According to TASK, CdZn5S4Se2 [P3m1] (+3.38% shear strain between [11-20] and [1-100]) has a computed band gap of 2.23 eV. According to HSE06, ordered Ta₀.₅Nb₀.₅P [Pmm2] (biaxially strained by +1.5% in the (010) plane, cell otherwise fixed) has a computed band gap of 0.00 eV. At the RS-DDH level, lithium strontium selenide (Li₂SrSe₂) [P3̄m1] shows a computed band gap of 4.38 eV. At the optB88-vdW level, ordered Ge₀.₅Si₀.₅S₂ [I4̄] (remark: doubtful: it relaxed to a cell whose proportions differ from the given one's by over 8%) shows a computed band gap of 1.69 eV. At the LDA level, BeGeSb₂ [I4̄2d] shows a computed band gap of 0.00 eV. At the HSE06 level, KTaO3 [Pm-3m] shows a computed band gap of 3.50 eV. In the lab, KTaO3 (Pm-3m) shows a band gap of 3.55 eV (295 K, spectroscopic ellipsometry). According to HSE06, V2Pd [P4/nmm] has a computed band gap of 0.00 eV. According to BLYP, vanadium boride (VB₃) [R3̄m] (using the WB₃ cell parameters) has a computed band gap of 0.00 eV.